CoCuSbAs (P3m1, No. 156) by MACE-MPA-0 (machine-learned potential) -> bulk modulus 102 GPa
Ta2Si3C5 (P3m1, No. 156) by PBEsol -> average DOS within approximately ±0.4 eV of the Fermi level 0.242 states/eV per atom
VNiF (R3m, No. 160) by PBE -> lowest optical-branch frequency at the BZ center (negative for an imaginary mode) 105.3 1/cm
FePt2Ni (Pmmm), (110) surface, 8.6 Å film by EAM (force field) -> γ_surf 2.42 J/m^2
As2Sb2SeS5, sheet by MACE-MPA-0 (machine-learned potential) (remark: doubtful: it relaxed to a cell whose proportions differ from the given one's by over 8%) -> ΔHf -0.17 eV per atom
PtPdSi2(0 1 0) slab (Pmc21, No. 26), slab thickness = 18.2 Å by PBE -> work function 4.75 eV
Cs2Rb2Cl3Br (Pmm2), neutral Cs vacancy (site 2 of 2), under +0.8% of biaxial strain in the (100) plane ({110} on the underlying tetragonal axes), 32-atom cell, from the pure elements by r2SCAN (remark: doubtful: it includes the strain energy of another functional's geometry) -> formation energy E_f 4.99 eV
zinc-blende aluminum phosphide(1 1 0) slab (F-43m, No. 216), slab thickness = 7.8 Å by LDA (remark: doubtful: it includes the strain energy of another functional's geometry) -> γ_surf 1.10 J/m^2
epsilon-gallium telluride, Pb-for-Ga substitution (site 1 of 2), 1 of 16 replaced by MACE-MPA-0+D3(BJ) (machine-learned potential) -> ΔE_sub 0.93 eV
alpha-PbO2-type tin dioxide(1 0 0) slab (Pbcn, No. 60), slab thickness = 7.2 Å by HSE06@PBE -> calculated direct gap Eg,dir 2.789 eV; vs measured: SnO2 (Pbcn): band gap = 3.79 eV (film, (100) face, optical transmittance)
In4AlSb5 (R3m, No. 160) by PET-OMat-S (machine-learned potential) -> elastic stiffness coefficient c44 15.90 GPa
WMoO6 (Pmc21, No. 26) by LAK -> CBM effective mass 0.83 m_0
ruthenium aluminide (P4/mmm, No. 123), In-for-Al substitution, 1-in-16 doping, with -2.4% equibiaxial strain parallel to (001) by PBEsol -> average DOS within approximately ±0.4 eV of the Fermi level 0.713 states/eV per atom
Sc2AlN3 (Cmc21), (100) surface, 16.0 Å film by PW91 -> EA 1.84 eV
SnGeSeTe (R3m, No. 160) by LDA -> ΔHf -0.28 eV per atom
BaSrBiCl(1 1 0) slab (P4/mmm, No. 123), slab thickness = 13.2 Å by r2SCAN -> γ_surf 0.25 J/m^2